Simulation summary

DFT (PBEsol) gives In3Ga5N8 in P3m1 a calculated smallest direct gap of 0.177 eV.
DFT (PBEsol) gives GeSi15 in Amm2 (+1% (010) biaxial strain) a calculated smallest direct gap of 0.452 eV.
DFT (LDA) predicts that CsCaI2Br in Pmmm (+1% (001) biaxial strain) has a calculated smallest direct gap of 3.351 eV.
HSE06@PBE predicts that InAlO3 in R3c (uniaxial ε_[1-100] = +1.5%, ε_⊥ = 0) has a calculated smallest direct gap of 3.928 eV.
PBEsol+D3(BJ) predicts that MgI2O6 in P2_1 has a calculated smallest direct gap of 3.394 eV.
HSEsol gives rutile-type silicon(IV) oxide a calculated smallest direct gap of 7.150 eV. Experiment gives it an optical gap of 8.75 eV (single crystal, 290 K, optical absorption threshold).
GW (G0W0@PBE) gives HfZrTiSiO8 in I-4m2 (-1% (110) biaxial strain) a calculated smallest direct gap of 5.938 eV.
r2SCANh predicts that TiO2 in Pnma has a calculated smallest direct gap of 4.492 eV. Experimentally, TiO2 (anatase, I41/amd) has a smallest direct gap of 3.5 eV.